TiO2 (space group P3121), +0.5% uniaxial strain along [0001]
functional: GFN1-xTB (tight binding)
volume per atom: 17.0 Å³/atom
experiment: unstrained TiO2 (P42/mnm): volume = 10.39 Å³/atom (diffraction)

MgAg2SiTe4 (space group Fmm2)
functional: SevenNet-0 (machine-learned potential)
volume per atom: 32.1 Å³/atom